Simulation summary

DFT (r2SCAN) gives calcite-type CrBO₃ a bulk modulus of 213 GPa. DFT (r2SCAN) predicts that beta-Nb2N (P-31m) has a bulk modulus of 271 GPa. DFT (r2SCAN) predicts that CsCl-type EuTe has a bulk modulus of 39 GPa. Measurements on EuTe (Fm-3m) find a bulk modulus of 40 GPa (high-pressure compression). DFT (r2SCAN) gives Sc₂AlSi₂ (Immm) a bulk modulus of 106 GPa. DFT-PBE gives Ta₇Nb₃Ir₃Pt₇ (Pmm2) a bulk modulus of 247 GPa. DFT (r2SCAN) predicts that Fe2CoGa (F-43m) has a bulk modulus of 172 GPa. r2SCAN+rVV10 predicts that CsAu₃Tl₂As₂ (R3̄m) has a bulk modulus of 35 GPa. DFT-PBE predicts that VMoC₂ (R3̄m) has a bulk modulus of 320 GPa. DFT (r2SCAN) gives BaZr(BO3)2 (R-3) a bulk modulus of 97 GPa. DFT-PBE predicts that V₇S₈ (P3̄m1) has a bulk modulus of 87 GPa. DFT (r2SCAN) predicts that U₂O₂Te (I4/mmm) has a bulk modulus of 76 GPa. DFT (r2SCAN) predicts that GdIr₃Si₂ (P6/mmm) has a bulk modulus of 223 GPa. r2SCAN+rVV10 gives BeNiO₃ (R3m) a bulk modulus of 102 GPa. DFT (r2SCAN) predicts that Ti2Cd3C (P63/mmc) has a bulk modulus of 96 GPa. DFT (r2SCAN) gives CaLaNiN2 (Cmcm) a bulk modulus of 96 GPa. DFT (r2SCAN) predicts that Ta₂W₃N₄ (P6₃/mmc) has a bulk modulus of 370 GPa. DFT (r2SCAN) gives CdGeO₃ ilmenite a bulk modulus of 176 GPa. DFT (r2SCAN) gives beta-LiAl (Fd-3m) a bulk modulus of 50 GPa. DFT (r2SCAN) gives PuCm₂O₅ (R3̄m) a bulk modulus of 156 GPa. DFT (r2SCAN) predicts that YCuPb (P6₃mc) has a bulk modulus of 77 GPa. r2SCAN+U predicts that KMn₅O₁₀ (P2₁/c) has a bulk modulus of 36 GPa. r2SCAN+rVV10 predicts that yellow-phase CsPbI₃ has a bulk modulus of 16 GPa. As measured, it has a bulk modulus of 14 GPa (powder, synchrotron XRD in a diamond anvil cell). r2SCAN+rVV10 gives α-LiAlO₂ a bulk modulus of 159 GPa. DFT (r2SCAN) gives Tl4PtS2Cl2 (Pbam) a bulk modulus of 35 GPa. DFT (r2SCAN) gives TlTaO₃ (Fd3̄m) a bulk modulus of 149 GPa. r2SCAN+rVV10 predicts that TlC₄Cl (P1) has a bulk modulus of 66 GPa. DFT (r2SCAN) gives CeHgF₆ (Pmn2₁) a bulk modulus of 85 GPa. r2SCAN+rVV10 gives BiAuS₂ (P3₁21) a bulk modulus of 32 GPa. r2SCAN+rVV10 gives Al4V2O11 (P321) a bulk modulus of 76 GPa. DFT (r2SCAN) gives Li2TiO3 (Immm) a bulk modulus of 137 GPa. r2SCAN+rVV10 gives CsPb₂InO₆ (Immm) a bulk modulus of 52 GPa. DFT (r2SCAN) gives VW₄C₄N (P3m1) a bulk modulus of 387 GPa.